DFT results

Compound & Space group & System & Method & Calculated largest spacing between adjacent energy levels near the Fermi level [eV] & Calculated energy separation between the highest filled and lowest empty states [eV] & Total magnetic moment per cell [Bohr magnetons] & lab value \\
\hline
Ruddlesden-Popper TiSr2O4 & I4/mmm, tetragonal & point defect Mo_Ti, 1 in 5 & HSE06 hybrid DFT & 1.894 & 1.029 & 1.999 & TiSr2O4 (I4/mmm): optical gap = 3.46 eV (from a Tauc plot for an indirect gap, at an unstated temperature, by diffuse reflectance, on a powder) \\